ZrMoS₄ in P6̄m2, uniaxially strained by +1.6% along [0001] by rSCAN (remark: doubtful) → density of states within about 0.2 eV of the Fermi level 0.135 states/eV per atom
Ba₂AsTaO₆ in Fm3̄m by HSEsol → theoretical smallest direct gap 3.244 eV
IrCo₃Si₄ in R3, uniaxial [0001] strain of +2%, laterally clamped by GFN1-xTB (tight binding) (remark: without LO-TO splitting) → top optical phonon 374 cm-1
Cd₂B₂O₅ in P1̄, +1% (010) biaxial strain by PBE → mean electron mass 0.43 m_e
MnNi in Pm-3m, on the lattice of BeNi by PBEsol → density of states within about 0.2 eV of the Fermi level 1.586 states/eV per atom, mean Fermi velocity 2.949 10⁵ m/s, spin polarisation near the Fermi level -28.08 %, largest spin moment on one atom 0.611 μB
Nb₂O₅ in I4/mmm, pressure: 2 GPa by HSE06@PBE → theoretical smallest direct gap 2.947 eV; vs lab value: Nb2O5 (orthorhombic, Pbam) at ambient pressure: band gap = 3.5 eV
CsTaS₃ in P6₃mc by r²SCAN → energy of formation -1.36 eV/atom
AgPb₄O₄Cl, two-dimensional (2D) nanosheet, isotropic in-plane strain of +1% by PBE → energy relative to the unstrained cell 0.676 meV/atom, mean in-plane stress, positive in tension 0.372 N/m
Li₈SiGeO₈ in Amm2 by GLLB-SC → theoretical smallest direct gap 7.951 eV
CrS₂ in Fd3̄m, non-spin-polarized by PBE (remark: doubtful: it includes the strain energy of another functional's geometry) → energy relative to the ferromagnetic start 456.9 meV per Cr atom
Na2Li2OS in R3m by PBEsol → energy of formation -1.22 eV/atom
Ge₂SiN₄ in I4̄2d, -1% (001) biaxial strain by PBEsol → lattice constant a 6.668 Å, lattice constant c 6.690 Å, density 5.123 g/cm³, mean distance to the nearest neighbour 1.770 Å, shortest distance from Ge to its first shell of neighbours 1.843 Å, longest distance from Ge to its first shell of neighbours 1.846 Å
Si₄C₃Ge in Amm2, uniaxially strained by -1% along [001] by PBEsol → density of states within about 0.2 eV of the Fermi level 0.107 states/eV per atom, energy relative to the unstrained cell 0.876 meV/atom, uniaxial stress, positive in tension -1.899 GPa
Li₂CuAlAs₂ in R3m, pressure: 10 GPa by PBEsol → density of states within about 0.2 eV of the Fermi level 0.084 states/eV per atom
Li3AuO2 in R-3c by PBE → mean electron mass 0.94 m_e
HgZnSn₂O₆ in R3, (0001) biaxial strain, ε∥ = +2.4%, ε⊥ = 0 by optB88-vdW (remark: doubtful: the gap is so narrow that the bands may be inverted) → mean electron mass 0.09 m_e
GeNiSi in F4̄3m, using the PtNiSi cell parameters by PBEsol → density of states within about 0.2 eV of the Fermi level 0.331 states/eV per atom, mean Fermi velocity 7.569 10⁵ m/s, largest spin moment on one atom 0.000 μB
CdAg₆Cl₈ in Fm3̄m by PET-OMat-S (machine-learned potential) → elastic constant C44 5.25 GPa
InGaAsSb in Pmm2, -0.75% (001) biaxial strain by mBJ → theoretical smallest direct gap 0.289 eV
TiZrC2 in P4/mmm by PET-OMAD-S (machine-learned potential) → energy of formation -0.83 eV/atom
Hf₂VN₃ in I4/mmm by MACE-MPA-0 (machine-learned potential) → lowest optical phonon at the zone centre (negative if imaginary) 96.57 cm⁻¹
KLaMoO4 in I4mm by MACE-MPA-0 (machine-learned potential) (remark: without LO-TO splitting) → top optical phonon 546 cm-1
SrH₂ in Pnma, using the BaH₂ cell parameters by PBEsol → static permittivity 17.7
WMoS4 in P-6m2, +3% biaxial strain in the (0001) plane by PBE+D3(BJ) → mean electron mass 0.60 m_e
Nb₂Fe₃Ge in P6₃/mmc by PBE → net moment 0.00 μB/atom
ordered Zr₀.₅Ti₀.₅O₂ in Cmmm, uniaxially strained by -1.5% along [001] by PBE (remark: without LO-TO splitting) → top optical phonon 764 cm-1; vs lab value: unstrained Zr0.5Ti0.5O2 (alloy, Pbcn): highest zone-centre phonon = 799 cm⁻¹ (Raman spectroscopy)
Sn in P6₃/mmc by PBE → density 5.368 g/cm³, mean distance to the nearest neighbour 2.874 Å, lattice constant a 4.698 Å, lattice constant c 15.37 Å, mean distance from the Sn site to its 4 nearest neighbours 2.879 Å; vs lab value: Sn (white tin, I41/amd): density = 7.3 g/cm³ (293 K)
LaPb3 in Pm-3m by LDA (remark: doubtful: it includes the strain energy of another functional's geometry) → energy of formation -0.51 eV/atom; vs lab value: formation enthalpy = -229.3 kJ/mol (300 K, direct isoperibol calorimetry)
In3P2As in Pmm2, +2% biaxial strain in the (001) plane, other dimensions held by r²SCAN → mean distance to the nearest neighbour 2.607 Å, shortest distance from As to its first shell of neighbours 2.656 Å, longest distance from As to its first shell of neighbours 2.667 Å
SrTi₂SnO₆ in P4/mmm by PBEsol → energy of formation -2.77 eV/atom
TaSiGeC in R3m by PBE → energy of formation 0.30 eV/atom
PbZnO₂ in P4/nmm by PBEsol → lattice constant a 3.981 Å, lattice constant c 8.924 Å, density 7.154 g/cm³, mean distance to the nearest neighbour 2.164 Å, shortest distance from Pb to its first shell of neighbours 2.318 Å, longest distance from Pb to its first shell of neighbours 2.318 Å